Computed values

With PET-MAD-S 1.6 (machine-learned potential), we obtain for rhombohedral LiTaS3 (R3c, no. 161) an average volume per atom of 19.0 Å³ per atom.
With rigid-ion Morse (force field), we obtain for monoclinic ordered Sn0.5Si0.5O2 (P2, no. 3) an average volume per atom of 14.8 Å³ per atom.
With PET-OMat-S (machine-learned potential), we obtain for Ni2InSb (Immm) (at 8 GPa) an average volume per atom of 15.3 Å³ per atom.
Calculations on Cd3ZnS4 (P-43m) (+1% biaxial strain in the (001) plane) with PBE+D3 yield an average volume per atom of 23.5 Å³ per atom.
Calculations on MgCdTe2 (R3m) with PBE+D3(BJ) yield an average volume per atom of 34.1 Å³ per atom.
Experiment gives Cs2NaYBr6 (Fm-3m) a volume of 36.12 Å³/atom (diffraction). With PBE+SOC, we obtain for double perovskite Cs2NaYBr6 an average volume per atom of 38.0 Å³ per atom.
Calculations on orthorhombic HfVW (Imma, no. 74) with PET-OMat-S (machine-learned potential) yield an average volume per atom of 17.3 Å³ per atom.
With PET-OMat-S (machine-learned potential), we obtain for CoCuGa3 (P3m1) an average volume per atom of 14.5 Å³ per atom.
With GGA-PBE, we obtain for TlGa2AlP4 (Pm) an average volume per atom of 22.5 Å³ per atom.
Calculations on PbS2O5 (P21/c) (+2% biaxial strain in the (001) plane) with GGA-PBEsol yield an average volume per atom of 15.3 Å³ per atom.
Experiment gives PbO (P4/nmm) a volume of 19.83 Å³/atom (295 K, diffraction). Calculations on α-PbO (P4/nmm) with r2SCAN+D3(BJ) yield an average volume per atom of 20.0 Å³ per atom.
With rigid-ion Morse (force field), we obtain for orthorhombic ordered Sn0.25Ge0.25Si0.5O2 (Immm, no. 71) (at 12 GPa) an average volume per atom of 9.1 Å³ per atom.
Calculations on monoclinic ordered ScGa0.5Al0.5O3 (Cm, no. 8) (+2.4% isotropic strain within the (100) plane) with GGA-PBEsol yield an average volume per atom of 11.2 Å³ per atom.
With SevenNet-l3i5 (machine-learned potential), we obtain for monoclinic RhAg2Cu2Al5 (Cm, no. 8) an average volume per atom of 15.9 Å³ per atom.
With GFN1-xTB (tight binding), we obtain for Ge2Si3 (Cm) (at 3 GPa) an average volume per atom of 22.1 Å³ per atom.
With GGA-PBE, we obtain for trigonal Zn3STe2 (P-3m1, no. 164) an average volume per atom of 21.5 Å³ per atom.